DFT results

Sc₂InYN₄ (R3m)
functional: r2SCAN0
computed smallest valence-to-conduction band gap at the same k-point: 3.627 eV

ZnBiI (Cmcm)
functional: HSE06+D3(BJ)
computed smallest valence-to-conduction band gap at the same k-point: 0.533 eV
m_h* (harmonic average over directions): 0.155 m_0

ZnHgTe2 (P3m1), +3% biaxial strain in the (11-20) plane, other dimensions held
functional: DFT (r2SCAN)
remark: doubtful: the gap is so narrow that the bands may be crossed or inverted
computed smallest valence-to-conduction band gap at the same k-point: 0.021 eV

B3 MgTe, +0.8% uniaxial deformation along [001]
functional: hybrid DFT (HSE06)
computed smallest valence-to-conduction band gap at the same k-point: 3.235 eV
measured: unstrained MgTe (F-43m): band gap = 3.5 eV (quoted in the Experimental column of Table 1)

ordered TlCd₀.₅Zn₀.₅F₃ (P4/mmm), biaxial ε_∥ = +2.4%, (001) plane
functional: DD-RSH-CAM+SOC
computed smallest valence-to-conduction band gap at the same k-point: 6.505 eV

ordered Sc₀.₃₇₅In₀.₃₇₅Al₀.₂₅N (P2/m), -1% uniaxial deformation along [010]
functional: hybrid DFT (HSE06)
computed smallest valence-to-conduction band gap at the same k-point: 3.401 eV

ordered In₀.₆Al₀.₄Sb (R3m)
functional: hybrid DFT (HSE06)
computed smallest valence-to-conduction band gap at the same k-point: 0.868 eV

LuZrSbO₆ (P312)
functional: vdW-DF2
computed smallest valence-to-conduction band gap at the same k-point: 2.490 eV